Computed values

With PBEsol, we obtain for an ordered InP0.5Sb0.5(11-20) slab (R3m) (4.4 Å thick) a VBM depth below vacuum of 5.09 eV. With PBEsol, we obtain for a neutral In-on-Sb antisite in InAlPSb (P-4m2) (32-atom cell) an average outward relaxation of the first-neighbor shell around the defect of 0.013 Å and a largest displacement magnitude among host-lattice atoms of 0.123 Å. Calculations on TiN (titanium nitride) with vdW-DF-cx yield an average DOS within approximately ±0.4 eV of the Fermi level of 0.415 states/eV per atom. Calculations on a V(Te) (q = 0) center (next to 1 Mo and 2 Re) in MoReS2Te2 (Imm2) (24-atom simulation cell, with respect to the elemental phases) with r2SCAN yield an energy of formation of 2.14 eV. Calculations on Au4CoCuSn2 (I4mm) with MS2 yield a net magnetic moment μ of 0.24 μ_B/atom. Calculations on GaAl2BN4 (Aem2) with MACE-MPA-0 (machine-learned potential) yield a V/N of 9.6 Å³/atom. With revTPSS, we obtain for NiPt3Si4 (Pm) an average DOS within approximately ±0.4 eV of the Fermi level of 0.277 states/eV per atom. With r2SCAN, we obtain for a Te(P) center in hexagonal sodium phosphide (P63/mmc) (1/6 substitution) an a-axis length of 5.000 Å, a c-axis length of 9.024 Å, a mean distance between the dopant and its 11 nearest neighbours of 3.240 Å and a ΔV/V (per-atom volumes) of 6.250 %. With PET-MAD-S 1.6 (machine-learned potential), we obtain for AlB2N3 (Cm) a V/N of 9.2 Å³/atom. Calculations on ordered Sr1.5Ca1.5NbO4 (Fmmm) with PBEsol yield an alloy formation enthalpy from the Pm-3m parent compounds Ca3NbO4 and Sr3NbO4 of 28.54 meV atom⁻¹. With LDA, we obtain for ordered GaSe0.5S0.5 (R3m) a computed max. energy gap near E_F of 1.050 eV and a computed HOMO-LUMO gap of 1.050 eV. Calculations on a neutral Mn vacancy in AuMnSn (F-43m) (24-atom cell, from the pure elements) with PET-OMat-S (machine-learned potential) yield an energy of formation of 0.54 eV. With AM05, we obtain for HfNbO8Ti2 (P422) a largest local spin magnetic moment μ_spin of 0.548 μB. Calculations on a Na(K) center in KNi2Se2 (I4/mmm) (1/5 substitution) with PBE yield an average DOS within approximately ±0.4 eV of the Fermi level of 1.050 states/eV per atom. With r2SCAN, we obtain for a GeSb2Se2Te2(10-11) slab (R-3m) (10.6 Å thick) a computed minimum direct band gap of 0.208 eV. With PBEsol, we obtain for Sr2CaHg3 (P-3m1) a ρ_calc of 7.859 g/cm³, an average nearest-neighbour interatomic distance of 3.297 Å, an a-axis length of 5.461 Å, a c-axis length of 6.683 Å, a mean nearest-neighbour (NN) distance of strontium for a coordination number of 8 of 3.349 Å and a mean nearest-neighbour (NN) distance of calcium for a coordination number of 8 of 3.333 Å. Calculations on L12 Ag3Au (Pm-3m) with LDA (remark: doubtful: it includes the strain energy of another functional's geometry) yield a ΔH_f of 0.01 eV/atom. With PBE, we obtain for a (001) surface slab of AuSn4 (ca. 10 Å thick, outermost tin exchanged for indium) a work function of 3.82 eV. Calculations on an AlNbRu2(110) slab (P4/mmm) (4.4 Å thick) with PET-OMAD-S (machine-learned potential) yield a γ_surf of 2.30 J m-2. Calculations on a H(i) (q = 0) center in rocksalt zirconium nitride (Fm-3m) (32-atom simulation cell, Zr-rich chemical potentials) with SevenNet-l3i5 (machine-learned potential) yield an energy of formation of 1.24 eV. Measurements on In (I4/mmm) find a volume of 26.02 Å³/atom (diffraction). Calculations on In (indium) (P63/mmc) with LDA yield a V/N of 24.8 Å³/atom. Calculations on a sheet of epsilon-InSe (P-6m2) (1 layer) with LDA (remark: doubtful) yield an orientationally averaged effective hole mass (harmonic average) of 3.304 m0. With HSE06@PBE, we obtain for the (001) face of ZnWO4 (zinc tungstate) (P2/c) (5.0 Å thick) a computed electronic band gap of 5.71 eV. With PBE, we obtain for the (111) surface of L12 NiAu3 (Pm-3m) (4.6 Å film) (remark: doubtful) an average DOS within approximately ±0.2 eV of the Fermi level of 1.000 states/eV per atom.